Compound	Symmetry	Case	Theory	Remark	Result	expt.
Ta3Ge5Si	C2	neutral Ge monovacancy (next to 5 Ge and 5 Ta), 27-atom cell	r2SCAN+D3(BJ)	-	D(E) averaged from about 0.4 eV below to about 0.4 eV above EF 0.323 states/eV per atom	-
Pb3GeSn2	P3m1	(11-20) surface, 9.5 Å film	PBE	-	specific surface energy 0.40 J/m²	-
TaSTe	R3m	two-dimensional crystal, 4 layers	rVV10	-	energy of cleavage 0.49 J/m²	-
Ge	-	(001) slab, 10.0 Å film, hydrogen-capped	r2SCAN+rVV10	-	VBM depth below vacuum 4.87 eV	-
Ag	-	film, in (0001) orientation,, about 7 Å thick, with In for the outermost Ag	PBE	-	electron work function 3.45 eV	-
lanthanum aluminum iron oxide La4Al3FeO12	Im-3m	-	PET-OMat-S (machine-learned potential)	-	incompressibility 178 GPa	-
3R-CaSi2	R-3m	As substituting for Si, 1 in 32	PBEsol+D3(BJ)	doubtful	D(E) averaged from about 0.4 eV below to about 0.4 eV above EF 0.262 states/eV per atom	-
corundum-type In2O3	R-3c	(0001) surface, 9.8 Å film	PBEsol	-	theoretical Eg (direct) 1.321 eV	In2O3 (Ia-3): optical gap = 3.75 eV (undoped)
L12 NbZn3	Pm-3m	(111) slab, 4.5 Å film	PBE	-	electron work function 4.20 eV	-
ordered CdTe0.75Se0.125S0.125	F-43m	-	LAK	-	mixing energy relative to Cd4Te3Se and Cd4Te3S in the P-43m structure 0.800 meV/atom	-
Fe-Co compound Fe2Co	Fmmm	(100) slab, 5.6 Å film	SevenNet-0 (machine-learned potential)	-	specific surface energy 2.08 J/m²	-
ordered Sn0.5Ge0.5Sb2Te4	Cm	two-dimensional crystal, 1 layer	HSE06@PBE	-	theoretical energy band gap 0.42 eV	-
ordered W0.5Mo0.5GeSi	P4mm	-	PBE	-	unit cell dimension a 3.282 angstrom; c 8.083 angstrom; mass per unit volume 9.177 g/cm3; ⟨dNN⟩ 2.643 angstrom; closest atom–atom distance 2.630 angstrom	-
ordered Hf0.75Zr0.25O2	I-42m	neutral Hf monovacancy (site 2 of 2), 24-atom cell, from the pure elements	PBEsol	-	formation energy E_f 17.06 eV	-
Cr-Fe compound CrFe4	C2/m	(100) slab, 5.7 Å film	PBEsol	-	⟨dNN⟩ 2.343 angstrom; geometric slab thickness excluding atomic radii 4.412 angstrom; closest atom–atom distance 2.297 angstrom	-
MgZn2O3	P3m1	Cu substituting for Zn (site 3 of 4), 8.33% Cu	PBE	doubtful	net magnetic moment of the simulation cell (spin only) 1 Bohr magnetons; maximum local spin moment 0.563 Bohr magnetons	-
NaCl-type ThN	-	-	r2SCAN	-	unit cell dimension a 5.169 angstrom; mass per unit volume 11.83 g/cm3; ⟨dNN⟩ 2.585 angstrom; closest atom–atom distance 2.585 angstrom	a = 5.159 Å (NaCl type, 298 K, melted, up to 1.2% oxygen impurity, Debye-Scherrer X-ray diffraction), density = 11.9 g/cm³
scandium indium aluminum nitride Sc3InAl2N6	P4mm	neutral Al-on-In antisite, 48-atom cell	r2SCAN0	-	theoretical largest energy gap near the Fermi level 2.359 eV; theoretical gap between the highest occupied and lowest unoccupied levels 2.359 eV	-
strontium copper cobalt nitride Sr4CuCoN4	C2/m	(100) slab, 6.2 Å film	PBE	-	theoretical Eg (direct) 0.156 eV	-
OsSbSe	P2_1/c	(001) slab, 8.9 Å film	HSE06	doubtful: the k-mesh, or the interpolation on it, may be too coarse	electron work function 4.89 eV	-
potassium sulfide K2S	Fm-3m	-	r2SCAN	-	average volume per atom 33.9 Å³/atom	volume = 33.65 Å³/atom (diffraction)
cubic SrTiO3	Pm-3m	La atom occupying a Sr lattice site, 25% La	PBE	doubtful	net magnetic moment of the simulation cell (spin only) 0.266 Bohr magnetons; maximum local spin moment 0.045 Bohr magnetons	-
InP	-	(110) film, about 8 Å thick, with N for the outermost P	PW91	-	E_vac − E_CBM 4.65 eV	-
C15 ZrMo2	-	Mn atom occupying a Mo lattice site, 1 in 16	SevenNet-0 (machine-learned potential)	-	substitution energy 0.05 eV	-